DFT results

At the HSE06@PBE level, WSSe (No. 164) shows a calculated bandgap energy of 1.16 eV. In the lab, WSSe (P3m1) shows an optical gap of 1.84 eV (film, 1 layer, photoluminescence band centre).

At the optB88-vdW level, an isolated sheet of InSe (No. 160) (1 layer) shows a CBM effective mass of 0.18 m0.

At the PET-OMat-S+D3(BJ) (machine-learned potential) level, a neutral Bi-on-Te antisite defect (site 3 of 6) in BiSb5Se3Te6 (No. 1) (30-atom cell, from the pure elements) shows a formation energy E_f of 0.40 eV.

At the RPBE level, rutile GeO2 (No. 136) shows a calculated bandgap energy of 1.05 eV. When it is measured, the optical gap is 5.35 eV (rutile, direct-allowed transition).

At the r²SCAN+D3(BJ) level, Li9Al4 (001) (No. 12) (10.3 Å film) shows a vacuum work function of 2.83 eV.

According to DFT (PBE), a neutral Mo-on-S antisite in WMoSTe3 (P3m1) (24-atom cell, from the pure elements) (remark: doubtful: it includes the strain energy of another functional's geometry) has a formation energy E_f of 4.92 eV.

At the DFT (PBE) level, a film, in (100) orientation, of GaAlO3 (about 12 Å thick (on the ordered crystal's own axes)) shows an EA of 3.86 eV.

According to DFT (PBEsol), SrAg2As2 (100) (No. 129) (11.0 Å film) has an average nearest-neighbor distance of 2.718 Å, a distance between the top and bottom atomic planes of the slab of 9.330 Å and a minimum nearest-neighbour distance of 2.528 Å.

At the DFT (r2SCAN) level, a neutral N vacancy (site 1 of 3) in HfTi4N5 (R-3m) (40-atom cell) shows a N(E) within ~0.4 eV of EF of 0.398 states/eV per atom.

At the PBE0@PBE level, orthorhombic MgSiN2 (100) (13.2 Å film) shows a calculated direct band gap of 4.395 eV. Experiment gives MgSiN2 (Pna21) a smallest direct gap of 6.35 eV (film, optical transmittance).

According to DFT (r2SCAN), an isolated sheet of In5GaSe6 has a lattice parameter a of 3.986 Å, a length of lattice vector b of 20.75 Å and a vertical height h between the lowest and highest atoms of 5.409 Å.

At the DFT (LDA) level, Li2ClF (P4/mmm) (remark: doubtful: it includes the strain energy of another functional's geometry) shows a LiF–LiCl mixing energy (Fm-3m endmembers as reference) of 195.4 meV atom⁻¹.

According to DFT (PBE), vanadium at the Zr position in HfZr2TiO8 (No. 21) (25% V) has a total spin magnetic moment of the cell of 1 μB and a maximum site-projected spin moment of 1.047 μB.

According to PBE+rVV10L, Ti3MoCN (C2) has a N(E) within ~0.4 eV of EF of 0.548 states/eV per atom.

At the DFT (PBEsol) level, rutile SnO2 (100) (No. 136) (4.8 Å film) shows an average nearest-neighbor distance of 2.019 Å, a distance between the top and bottom atomic planes of the slab of 4.459 Å and a minimum nearest-neighbour distance of 2.013 Å.

According to DFT (PBE), Mg2PCl (11-20) (No. 156) (5.9 Å film) has a specific surface energy of 0.63 J/m2.

According to SevenNet-l3i5 (machine-learned potential), TaNbC (No. 156) has a polycrystalline shear modulus in the Voigt-Reuss-Hill approximation of 86.64 GPa, a Hill Young's modulus EH of 229.8 GPa, a single-crystal elastic constant C11 of 336.4 GPa, a single-crystal elastic constant C12 of 129.2 GPa, a single-crystal elastic constant C13 of 163.5 GPa and a single-crystal elastic constant C33 of 417.0 GPa.

At the PW91 level, C at the H position in fluorite-type LuH2 (1 in 16) shows a N(E) within ~0.4 eV of EF of 0.154 states/eV per atom.

According to revPBE, a film, in (100) orientation, of Ba4Sr (about 11 Å thick ({210} on the underlying cubic axes), with La for the outermost Ba) has a N(E) within ~0.2 eV of EF of 1.526 states/eV per atom.

According to DFT (PBE), löllingite (FeAs2) has a lattice parameter a of 5.315 Å, a length of lattice vector b of 6.002 Å and a cell length c of 2.891 Å. When it is measured, a = 5.291, b = 5.987, c = 2.88 Å (powder XRD, on the paper's own axes).

According to revTPSS, Cs4Te5Se (No. 8) has a CBM effective mass of 0.42 m0.

According to PBE+D3(BJ), a neutral Cs monovacancy in Cs2AgAlCl6 (No. 225) (40-atom cell, from the pure elements) (remark: doubtful: it includes the strain energy of another functional's geometry) has a formation energy E_f of 5.40 eV.

According to DFT (r2SCAN), fcc Ni has a N(E) within ~0.4 eV of EF of 1.204 states/eV per atom, a spin polarization near the Fermi level of -74.00 % and a maximum site-projected spin moment of 0.776 μB. When it is measured, the ordered moment is 0.62 μB (for Ni, neutron scattering).

At the MACE-MPA-0 (machine-learned potential) level, Ba2CeSnO6 (No. 123) shows an atomic volume of 16.2 Å3/atom.

At the DFT (PBE) level, Co substituting for V in VMoN2 (P63/mmc) (1 in 8) shows a ΔE_sub of 3.93 eV.

At the PET-OMAD-S (machine-learned potential) level, a neutral Ru vacancy in ReRu3 (P63/mmc) (24-atom cell, Re-rich) shows a formation energy E_f of 3.12 eV.

At the vdW-DF level, the (110) surface plane of dreyerite (BiVO4) (7.8 Å film) (remark: doubtful: it includes the strain energy of another functional's geometry) shows a specific surface energy of 0.67 J/m2.

At the DFT (PBEsol) level, ε-Ag3Sn (Pmmn) shows an atomic volume of 18.2 Å3/atom. Experimentally, it has a volume of 18.49 Å³/atom (diffraction).

According to DFT (PBE), GaAlAs2 (No. 31) has a ΔHf of -0.41 eV atom⁻¹.

According to HSE03, N at the S position (site 2 of 3) in W2S3Se (No. 156) (1 in 12) (remark: doubtful) has a total spin magnetic moment of the cell of 0.500 μB and a maximum site-projected spin moment of 0.112 μB.

At the DFT (LDA) level, Li2GeWO6 (R-3) shows a CBM effective mass of 0.83 m0.

At the DFT (PBE) level, Si2P2O (No. 36) shows a lattice parameter a of 10.11 Å, a length of lattice vector b of 6.367 Å and a cell length c of 5.912 Å.